Calculated properties

According to LDA, 2H-SiC (P63mc) (started as wurtzite) has a mean atomic volume of 10.1 Å3/atom. As measured, SiC (P63mc) has a volume of 10.34 Å³/atom (diffraction).

At the PET-OMAD-S (machine-learned potential) level, Mg2Sn2As3 (R3m) shows a mean atomic volume of 22.8 Å3/atom.

At the SevenNet-l3i5 (machine-learned potential) level, Ta2O5 (C2/m) (-0.5% biaxial strain in the (001) plane) shows a mean atomic volume of 13.7 Å3/atom. In experiments on unstrained Ta2O5 (Pmmm), the volume is 12.73 Å³/atom (diffraction).

At the vdW-DF-cx level, a two-dimensional crystal of CsF (using the TlF cell parameters) shows a reciprocal of the direction-averaged inverse hole effective mass of 2.507 mₑ.

At the PET-MAD-S 1.6 (machine-learned potential) level, ZrTiSi2 (Pmn21) shows a formation energy of -0.88 eV atom⁻¹.

At the PET-OMat-S (machine-learned potential) level, TaIrO4 (P21/c) shows a lowest ω_opt(Γ) (< 0 if imaginary) of -121.6 cm⁻¹.

At the PBEsol level, ZrTiNb4N6 (C2) shows a formation energy of -1.47 eV atom⁻¹.

According to PBEsol, Ca3H2I4 (I4/mmm) (external pressure of 1.5 GPa) has a mean atomic volume of 34.6 Å3/atom.

At the PBE level, Co3NiSiGe (Pm) (+1.5% biaxial strain in the (010) plane) shows a calculated E_gap of 0.00 eV.

According to PET-MAD-S 1.6 (machine-learned potential), AlB4Sb5 (R3m) has a bulk modulus K of 85 GPa.

According to PBE0, AlBN2 (Pmm2) (external pressure of 4.5 GPa) (remark: doubtful: the step to a band edge, which was taken from another method's bands, may not hold here) has a calculated direct band gap of 4.941 eV.

According to vdW-DF-C09, Ru4GeSi3 (R3) (remark: doubtful: it includes the strain energy of another functional's geometry) has a formation energy of -0.51 eV atom⁻¹.

At the PBEsol level, NaNiSe2 (C2/c) ((001) plane strained biaxially by +2%, remaining dimensions unchanged) shows an average distance from each atom to its closest neighbor of 2.495 Å, a minimum first-shell distance around Ni of 2.283 Å and a maximum first-shell Ni–neighbour separation r_max of 2.323 Å.

At the PBEsol level, Ni2BiBr (P-4m2) shows a volumetric mass density of 8.057 g/cc, an average distance from each atom to its closest neighbor of 2.433 Å, an a-axis lattice constant of 3.449 Å, a lattice constant c of 7.039 Å and a mean Bi-site bond distance (CN = 4) of 2.528 Å.

According to PBE, zincblende ZnS (-1.2% isotropic strain within the (001) plane) has a total (electronic + ionic) dielectric constant of 9.2. Measurements on unstrained ZnS (F-43m) find a static permittivity of 8.9 (300 K, oscillator fit to infrared reflectivity).

At the r²SCAN level, TiNbCo6 (P-6m2) (remark: doubtful) shows a formation energy of -0.08 eV atom⁻¹.